First-principles data

compound	symmetry	system	theory	remark	result	lab value
cubic perovskite cesium magnesium fluoride	-	under uniaxial strain of +3% in the [111] direction	WC	-	mean electron effective mass 0.43 m_e	-
ordered Sn0.25Ge0.25Si0.5O2	C2, monoclinic	biaxially strained by +2% in the (010) plane	r2SCAN meta-GGA	-	volume 15.6 Å³/atom	-
infinite-layer FeSrO2	-	non-spin-polarized	SCAN	doubtful: it includes the strain energy of another functional's geometry	energy relative to the ferromagnetic start 1463 meV per Fe atom	-
ordered In0.75Ga0.25P0.25As0.75	Pmm2, orthorhombic	biaxially strained by -3% in the (001) plane	DFT (PBEsol)	-	calculated band gap 0.00 eV	-
Mn2RbAsSe	I-4m2, tetragonal	-	SCAN	not the ground state	net magnetic moment 1.82 μB/atom	-
Be-Mn-Co-Zn compound Be3MnCoZn3	P-4m2, tetragonal	-	DFT (PBE)	doubtful: it includes the strain energy of another functional's geometry	formation energy 0.05 eV/atom	-
WSSe	-	sheet, +1% biaxial strain in its plane	DFT (PBE)	doubtful	electron affinity 3.54 eV	-
diamond (carbon)	-	-	PBE0	-	calculated smallest direct gap 7.743 eV	smallest direct gap 7.06 eV (extrapolated to 0 K, by spectroscopic ellipsometry, on type IIa diamond, or 7.14 eV by another analysis of the spectra)
ScTaO4	Cmmm	on the lattice of AlTaO4	r2SCAN meta-GGA	doubtful	mean electron effective mass 0.73 m_e	-
tantalum dioxide (TaO2)	-	two-dimensional crystal	DFT (PBEsol)	-	density of states within about 0.2 eV of the Fermi level 0.629 states/eV per atom	-
MoB2	P63/mmc	-	r²SCAN+rVV10	doubtful: it includes the strain energy of another functional's geometry	formation energy -0.35 eV/atom	MoB2 (hexagonal, P6/mmm): formation enthalpy -96.2 kJ/mol (298 K)
ordered MoS0.5Se1.5	P3m1, trigonal	-	TPSS	doubtful: it includes the strain energy of another functional's geometry	formation energy -0.71 eV/atom	-